PBEsol gives Ta_Nb in TiNbAl2 [P4/mmm] (sublattice concentration 1/8) a mean density of states in a window of roughly ±0.4 eV centred on E_F of 0.621 states/eV per atom.
PBEsol gives Mg substituting for Ag in SrAg3Al2 [P6/mmm] (1 in 18) a mean density of states in a window of roughly ±0.4 eV centred on E_F of 0.447 states/eV per atom.
r2SCAN gives Fe substituting for Cu in CuWO3F2 [P21/m] (1 in 4) a total magnetic moment per cell of 7 Bohr magnetons and a highest spin magnetic moment among all atomic sites of 4.001 Bohr magnetons.
WC gives the (110) surface of FeF2 [C2/m] (3.7 Å film) (remark: not the ground state) a magnetization M of 1.33 μB/atom.
r2SCAN gives Al_V in scheelite-type ScVO4 [I41/a] (sublattice concentration 1/8) a theoretical max. energy gap near E_F of 2.276 eV and a theoretical energy of the lowest unoccupied state relative to the highest occupied state of 0.000 eV. In experiments on undoped ScVO4 (I41/amd), the optical gap is 3.49 eV (77 K, lowest band of the luminescence excitation spectrum).
mBEEF gives N_O (site 3 of 3) in Ru2O5 [C2/c] (sublattice concentration 1/20) (remark: doubtful: it includes the strain energy of another functional's geometry) an energy of substitution of 3.10 eV.
HSE06 gives K3YCl6 [R-3] a unit-cell edge length a of 7.843 Å and a unit-cell parameter c of 18.84 Å.
PBEsol predicts that Pb_Ge in Sc4GeN3 [P63/mmc] (sublattice concentration 1/6) has a mean density of states in a window of roughly ±0.4 eV centred on E_F of 0.194 states/eV per atom.
HSE06+D3(BJ) gives NbMo2ReS8 [Pmm2] a mean density of states in a window of roughly ±0.4 eV centred on E_F of 0.225 states/eV per atom.
rMS-RPBEl predicts that a (110)-oriented surface of Sc2FeAg [P4/mmm] (t_film = 8.8 Å) (remark: doubtful) has a work function of 3.59 eV.
r2SCAN predicts that Au_In⁰ in Ti2Pd2Au2InAl [P-4m2] (32-atom simulation cell) has a mean density of states in a window of roughly ±0.4 eV centred on E_F of 0.590 states/eV per atom.
PBEsol predicts that the (100) surface of Yb3Co [Pnma] (14.3 Å film) has a surface energy of 1.10 J/m².
PBEsol gives Ti2W7 [P-3m1] a mean density of states in a window of roughly ±0.4 eV centred on E_F of 0.701 states/eV per atom.
PBEsol predicts that tetragonal Sr2FeMoO6 [I4/m] has a magnetization M of 0.40 μB/atom. Experiment gives it a saturation moment per atom of 0.3 μB (double perovskite, approximate, low temperature).
PBEsol gives a (100)-oriented surface of HgSe [Pmn21] (t_film = 3.9 Å) an electron affinity of 4.05 eV.
PBEsol gives Co2Ge3Sn [Aem2] a mean density of states in a window of roughly ±0.4 eV centred on E_F of 0.529 states/eV per atom.